{"formula": "LiCoAs", "sg": "P4/nmm", "case": "(001) surface, 18.2 Å film", "xc": "LDA (VWN)", "DOS near EF (about ±0.2 eV) [states/eV per atom]": 0.830}
{"formula": "rhombohedral PdFe", "sg": "R-3m", "xc": "MEAM (force field)", "mean atomic volume [Å^3/atom]": 14}
{"formula": "tetragonal Sc₃Y₂N₅", "sg": "I4/mmm", "xc": "PET-OMat-S (machine-learned potential)", "G_VRH [GPa]": 130.8, "Hill-averaged Young's modulus [GPa]": 312.3, "elastic constant C11 [GPa]": 352.3, "elastic constant C12 [GPa]": 75.28, "elastic constant C13 [GPa]": 85.68, "elastic constant C33 [GPa]": 332.3}
{"formula": "rhombohedral Al₃NO₃", "sg": "R-3m", "case": "V_N×, 56-atom cell, from the pure elements", "xc": "vdW-DF-cx", "remark": "doubtful: it includes the strain energy of another functional's geometry", "formation energy E_f [eV]": 6.6}
{"formula": "monoclinic VTiTa₂Si₈", "sg": "Cm", "xc": "r2SCAN", "DOS near EF (about ±0.4 eV) [states/eV per atom]": 0.425}
{"formula": "cubic In₂CuO₄", "sg": "Fd-3m", "xc": "r2SCAN", "DOS near EF (about ±0.4 eV) [states/eV per atom]": 0.441, "electron spin polarization in an energy window around EF [%]": -96.78, "max. atomic spin moment ms [μ_B]": 0.637}
{"formula": "Nb3In", "sg": "Pm-3n", "case": "Sn substituting for In, 1 in 8", "xc": "PBE", "DOS near EF (about ±0.4 eV) [states/eV per atom]": 1.276}
{"formula": "(010) monoclinic TiSc₂SiO₇ surface", "sg": "Cm", "case": "8.7 Å film", "xc": "WC", "E_vac − E_VBM [eV]": 6.4}
{"formula": "(010) monoclinic BaAsBr surface", "sg": "Cc", "case": "9.8 Å film", "xc": "PBEsol", "remark": "doubtful: the cells may differ in a second way, such as a distortion that only some of them made, so their differences needn't come from the stated change", "computed bandgap [eV]": 0.3}
{"formula": "orthorhombic NiPtTi₂Si₂", "sg": "Pmn2₁", "xc": "SCAN", "DOS near EF (about ±0.4 eV) [states/eV per atom]": 0.406}
{"formula": "(11-20) CuPt-ordered GaP₀.₅As₀.₅ surface", "case": "7.8 Å film", "xc": "SCAN", "computed smallest valence-to-conduction band gap at the same k-point [eV]": 1.894, "measured": "GaP0.5As0.5 (alloy, F-43m): smallest direct gap 2.04 eV (polycrystal, 1e+17 carriers per cm³, 300 K, electroreflectance)"}
{"formula": "WS₂", "case": "V_W× in a sheet, 36-atom cell", "xc": "PBE", "E_vac − E_VBM [eV]": 5.5}
{"formula": "orthorhombic ordered Cd₀.₅Mg₀.₅Se", "sg": "Pmc2₁", "xc": "PBEsol", "theoretical density [g/cc]": 4.502, "mean nearest-neighbour distance [Å]": 2.586, "cell parameter a [Å]": 4.270, "b lattice parameter [Å]": 7.353, "cell parameter along the c axis [Å]": 6.924, "Mg–neighbour distance averaged over the 4 closest atoms [Å]": 2.570}
{"formula": "(100) monoclinic ordered Zr₀.₅Ti₀.₅O₂ surface", "sg": "C2/m", "case": "15.2 Å film", "xc": "revPBE", "remark": "doubtful: it includes the strain energy of another functional's geometry", "surface energy per unit area [J/m²]": 0.9}
{"formula": "(101) tetragonal NiNbSi surface", "sg": "P4₂/mmc", "case": "13.2 Å film", "xc": "PBE", "computed bandgap [eV]": 0.0}
{"formula": "orthorhombic HfGeO₄", "sg": "Cmmm", "xc": "PET-OMat-S (machine-learned potential)", "mean atomic volume [Å^3/atom]": 11, "measured": "HfGeO4 (I41/a): volume 10.34 Å³/atom (diffraction)"}
{"formula": "CaCl₂", "case": "(111)-cut slab, about 8 Å thick, with F for the outermost Cl", "xc": "HSE06@PBE", "conduction band minimum below the vacuum level [eV]": 1.3}
{"formula": "triclinic ordered Mg₀.₇₅Zn₀.₂₅Se₀.₇₅Te₀.₂₅", "sg": "P1", "xc": "HSE06@PBE", "computed bandgap [eV]": 2.7}
{"formula": "orthorhombic ordered Ge₀.₅Si₀.₅O₂", "sg": "Cmmm", "xc": "PBE", "computed bandgap [eV]": 2.4}
{"formula": "(100) orthorhombic NiHfSi₂ surface", "sg": "Pmn2₁", "case": "7.7 Å film", "xc": "WC", "DOS near EF (about ±0.2 eV) [states/eV per atom]": 0.378}
{"formula": "monoclinic ordered BiSbSe₀.₅Te₂.₅", "sg": "Pm", "case": "isolated sheet, 2 layers", "xc": "HSE06@PBE", "computed smallest valence-to-conduction band gap at the same k-point [eV]": 0.758}
{"formula": "(110) zinc-blende AlSb surface", "case": "6.5 Å film", "xc": "PBEsol", "mean nearest-neighbour distance [Å]": 2.662, "slab thickness between the outermost nuclei [Å]": 4.881, "minimum interatomic distance [Å]": 2.654}
{"formula": "SnSSe", "sg": "Pm", "xc": "LDA", "mean atomic volume [Å^3/atom]": 23}
{"formula": "In2AlNAs2", "sg": "Imm2", "xc": "PBEsol", "DOS near EF (about ±0.4 eV) [states/eV per atom]": 0.095}